Within r²SCAN, Cd1 Ga2 Se4 (P4̄2m) (lattice parameters set to CdGa₂S₄ values) (remark: without LO-TO splitting) is found to have a top zone-centre optical mode of 298 cm⁻¹. In experiments on unstrained Cd1 Ga2 Se4 (I-4), the highest zone-centre phonon is 257 cm⁻¹ (single crystal, room-temperature Raman).
As3 Ga7 N2 P2 (R3m) (+0.75% (0001) biaxial strain) was studied in PET-OMat-S (machine-learned potential), where its energy relative to the unstrained structure equals 1.044 meV/atom and its mean in-plane stress σ∥ (positive = tensile) equals 1.155 GPa.
Ag2 O6 P1 V1 (C2/m) (P = 2 GPa) was studied in DD-RSH-CAM+SOC, where its calculated band gap Eg equals 4.6 eV.
ordered Ta₁.₅Nb₀.₅Re (P4/mmm) was studied in r²SCAN, where its volume per atom equals 17 A^3/atom.
Within PET-OMAD-S (machine-learned potential), Ge1 Li1 P1 (R3m) is found to have a formation energy from the elements of -0.2 eV/atom.
Within PBEsol, SrAu4In (F-43m) is found to have a ħω_p (directional average) of 4.576 eV, an orientationally averaged ρλ figure of merit of 12.91 10⁻¹⁶ Ω m², a Poisson's ratio (Voigt–Reuss–Hill average) of 0.400, a vL (polycrystal) of 3.104 km/s, a polycrystalline transverse sound velocity of 1.267 km/s and a θD from the mean sound velocity of 155.6 K.
orthorhombic SnS (Pnma) (-2.4% (010) biaxial strain) was studied in PBEsol (remark: doubtful: it relaxed to a cell whose proportions differ from the given one's by over 8%), where its energy relative to the unstrained structure equals 6.470 meV/atom and its mean in-plane stress σ∥ (positive = tensile) equals -1.799 GPa.
Within PET-MAD-S 1.6 (machine-learned potential), Al3 As2 Sb1 Se3 Zn3 (Cm) is found to have a formation energy from the elements of -0.7 eV/atom.
Within rVV10, Cu1 F3 (C2/m) (biaxially strained by -2.4% in the (001) plane, cell otherwise fixed) is found to have a lowest ω_opt(Γ) (< 0 if imaginary) of 152.3 cm⁻¹.
Ca4S3Se (P4/mmm) (at 0.5 GPa) was studied in PBE0-1/3, where its calculated smallest valence-to-conduction band gap at the same k-point equals 4.532 eV.
Within rVV10, C1 Cu1 N1 (R3m) (remark: without LO-TO splitting) is found to have a top zone-centre optical mode of 2141 cm⁻¹.
BaLaCd2Sn2 (P-3m1) was studied in r²SCAN (remark: doubtful: it relaxed to a cell whose proportions differ from the given one's by over 8%), where its ρ(300 K) equals 123 μΩ·cm.
Within HSE06, Pd3Zn2Al (Cmmm) is found to have a lowest ω_opt(Γ) (< 0 if imaginary) of 43.63 cm⁻¹.
Within LDA+SOC, Ru3 Ti4 W1 (P4/mmm) (lattice parameters set to Ti₄WCo₃ values) (remark: doubtful) is found to have a density of states N(E) averaged over approximately EF ± 0.2 eV of 0.566 states/eV per atom.
Within SG4, BaSrTe2 (R-3m) (+1.5% uniaxial strain along [11-20]) is found to have a calculated smallest valence-to-conduction band gap at the same k-point of 1.948 eV.
L12 Ni₃Ge (Pm3̄m) (biaxially strained by -4.5% in the (111) plane, cell otherwise fixed) was studied in LDA (remark: doubtful: the average over energy may be far from the value at the Fermi level itself, and can even change the other way), where its density of states N(E) averaged over approximately EF ± 0.2 eV equals 0.489 states/eV per atom.